Calculated properties

Pb3SnSe3Te in R3m, -3% biaxial strain in the (0001) plane by PET-OMat-S (machine-learned potential) (remark: doubtful: the cell's symmetry or starting geometry may have kept it from a lower structure; without LO-TO splitting) -> highest phonon wavenumber at q = 0 (without LO–TO splitting) 156 cm⁻¹
InB4N3As2 in R3m by DFT (r2SCAN) -> density of states within about 0.2 eV of the Fermi energy 0.055 states/eV per atom
ordered Ga0.75Al0.25Sb0.25As0.75 in Pm by TASK -> computed electronic band gap 1.1 eV
YScAsTe in R3m by vdW-DF-C09 -> mean atomic volume 24 Å3/atom
AlInMn in P4_2/mmc by DFT (r2SCAN) (remark: not the ground state; doubtful) -> enthalpy of formation 0.0 eV per atom
ordered BaS0.5Te0.5 in R3m by DFT (r2SCAN) -> mean atomic volume 38 Å3/atom
Ga3CuAs2Se2 in P-4m2 by vdW-DF3-opt1 -> mean atomic volume 22 Å3/atom
GaAsO4 in F-43m by r2SCANh+SOC -> computed electronic band gap 4.7 eV
NiPd5 in P4/mmm by OFR2 -> computed electronic band gap 0.0 eV
Li2TeBr4I2 in I4/m by DFT (r2SCAN) -> mean atomic volume 37 Å3/atom
ThSi2-type YSi2 in I4_1/amd by r2SCAN+SOC -> mean atomic volume 19 Å3/atom [observed: YSi2 (P6/mmm): volume 17.53 Å³/atom (diffraction)]
K2NaBr3 in I4/mmm, lattice parameters set to NaK2Cl3 values by DFT (PBEsol) -> low-frequency dielectric constant 5
Pd in Fm-3m, [111] axis strained uniaxially by -0.8% by DFT (PBEsol) -> mean atomic volume 15 Å3/atom [observed: unstrained Pd (Fm-3m): volume 14.75 Å³/atom (diffraction)]
LaKSe2 in P6_3/mmc by SevenNet-0 (machine-learned potential) -> G_H 15.62 GPa, aggregate Young's modulus Y (VRH) 40.16 GPa, single-crystal elastic constant C11 55.51 GPa, single-crystal elastic constant C12 21.96 GPa, single-crystal elastic constant C13 19.43 GPa, single-crystal elastic constant C33 48.98 GPa
BiLi3Te4 in Cmmm by DFT (r2SCAN) -> lowest zone-center optical phonon frequency (negative if imaginary) 42.55 cm⁻¹
Ti2Lu2O7 in C2/m, [001] axis strained uniaxially by -3% by hybrid DFT (HSE06) (remark: without LO-TO splitting) -> highest phonon wavenumber at q = 0 (without LO–TO splitting) 882 cm⁻¹